| Formula | Symmetry | measured | Method | Remark | Highest-frequency Γ mode without LO–TO splitting [cm⁻¹] |
|---|---|---|---|---|---|
| ceria (CeO2) | - | highest zone-centre phonon = 462 cm⁻¹ (cubic fluorite, powder, Raman spectroscopy) | r2SCAN+D3 | without LO-TO splitting | 440 |
| CsCl-type BrTl | Pm-3m | zone-centre TO phonon = 43 cm⁻¹ (table mostly at 300 K) | r2SCAN0 | without LO-TO splitting | 32 |
| K3SbS4 | Cmc21 | highest zone-centre phonon = 390 cm⁻¹ (powder, Raman) | DFT (LDA) | without LO-TO splitting | 370 |
| rock-salt CaO | Fm-3m | highest zone-centre phonon = 311 cm⁻¹ | DFT (LDA) | without LO-TO splitting | 291 |
| HgTe | F-43m | HgTe (zinc blende, F-43m): highest zone-centre phonon = 116 cm⁻¹ (film, 1.5 K, resonant Raman scattering) | LAK | without LO-TO splitting | 83 |
| cubic AsIn | F-43m | highest zone-centre phonon = 216.3 cm⁻¹ (Raman line scan) | PET-OMAD, harmonic, on a structure that the potential relaxed and DFT didn't | without LO-TO splitting | 209 |
| wurtzite BeO | P63mc | highest zone-centre phonon = 1097 cm⁻¹ (bromellite, Raman) | PET-MAD, harmonic, on a structure that the potential relaxed and DFT didn't | without LO-TO splitting | 892 |
| stannite CoCu2S4Sn | - | - | PET-OMat, harmonic, on a structure that the potential relaxed and DFT didn't | without LO-TO splitting | 318 |
| tetragonal As2Fe2Sr | I4/mmm | highest zone-centre phonon = 264 cm⁻¹ (tetragonal ThCr2Si2 type, 300 K, polarized Raman scattering) | DFT (PBE) | without LO-TO splitting | 278 |
| rhombohedral Br3Cr | - | highest zone-centre phonon = 278 cm⁻¹ (rhombohedral BiI3 type, single crystal, Raman spectroscopy) | LAK | without LO-TO splitting | 295 |
| zinc-blende GaP | F-43m | highest zone-centre phonon = 364.8 cm⁻¹ (far-infrared ellipsometry) | HSEsol | without LO-TO splitting | 371 |
| monoclinic GaTe | C2/m | highest zone-centre phonon = 284 cm⁻¹ (Raman scattering) | BEEF-vdW | without LO-TO splitting | 262 |
| orthorhombic KNb3O8 | Cmcm | - | revPBE | without LO-TO splitting | 949 |
| kyawthuite (BiO4Sb) | - | highest zone-centre phonon = 783 cm⁻¹ (powder, Raman) | DFT (PBE) | without LO-TO splitting | 712 |
| skutterudite CoAs3 | Im-3 | - | AM05 | without LO-TO splitting | 326 |
| o-MnO3Tb | - | highest zone-centre phonon = 644.4 cm⁻¹ (orthorhombic perovskite, single crystal, 300 K, far-infrared reflectivity) | revPBE+D3 | without LO-TO splitting | 625 |
| α-Bi2Te3 | - | highest zone-centre phonon = 134 cm⁻¹ (single crystal, 298 K, A1g Raman mode, bulk, Raman spectroscopy) | PET-OMat, harmonic, on a structure that the potential relaxed and DFT didn't | without LO-TO splitting | 131 |
| tetragonal O4SrW | - | highest zone-centre phonon = 921 cm⁻¹ (room-temperature Raman scattering) | MS2 | without LO-TO splitting | 933 |
| orthorhombic K2O4S | Pnma | highest zone-centre phonon = 1146 cm⁻¹ (powder, Raman) | r2SCAN0 | without LO-TO splitting | 1218 |
| NaCl-type InTe | - | - | DFT (PBE) | without LO-TO splitting | 77 |
| galena (PbS) | - | highest zone-centre phonon = 65 cm⁻¹ (at 300 K) | PET-MAD, harmonic, on a structure that the potential relaxed and DFT didn't | without LO-TO splitting | 74 |
| yttrium aluminum garnet (Al5O12Y3) | - | highest zone-centre phonon = 857 cm⁻¹ (garnet, powder, 300 K, Raman spectroscopy) | r2SCAN+rVV10 | without LO-TO splitting | 872 |
| rock-salt OSr | - | highest zone-centre phonon = 224.2 cm⁻¹ (TO mode) | MS2 | without LO-TO splitting | 224 |
| CInTi2 MAX phase | - | - | optB86b-vdW | without LO-TO splitting | 637 |
| trigonal BiITe | P3m1 | highest zone-centre phonon = 150 cm⁻¹ (trigonal layered ambient-pressure phase, single crystal, polarised Raman spectroscopy) | hybrid DFT (HSE06) | without LO-TO splitting | 153 |
| powellite (CaMoO4) | - | highest zone-centre phonon = 879 cm⁻¹ (spontaneous Raman) | PET-OMat, harmonic, on a structure that the potential relaxed and DFT didn't | without LO-TO splitting | 811 |
| rock-salt CaS | Fm-3m | highest zone-centre phonon = 229 cm⁻¹ (single crystal, infrared reflection) | r2SCAN0 | without LO-TO splitting | 232 |
| ilmenite NiO3Ti | R-3 | highest zone-centre phonon = 705 cm⁻¹ (powder, Raman spectroscopy) | revPBE | without LO-TO splitting | 641 |
| monoclinic Cl5KPb2 | P21/c | - | PBEsol, harmonic, on the crystal relaxed again in that | it relaxed far from the starting structure; without LO-TO splitting | 213 |
| AlCV2 MAX phase | P63/mmc | - | vdW-DF3-opt2 | without LO-TO splitting | 707 |
| zero-dimensional perovskite Cs4PbBr6 | R-3c | Cs4PbBr6 (R-3c): highest zone-centre phonon = 126 cm⁻¹ (film, Raman spectroscopy) | PET-OMat, harmonic, on a structure that the potential relaxed and DFT didn't | without LO-TO splitting | 117 |
| tiemannite (HgSe) | - | highest zone-centre phonon = 133 cm⁻¹ (90 K, Raman scattering) | HSEsol | without LO-TO splitting | 128 |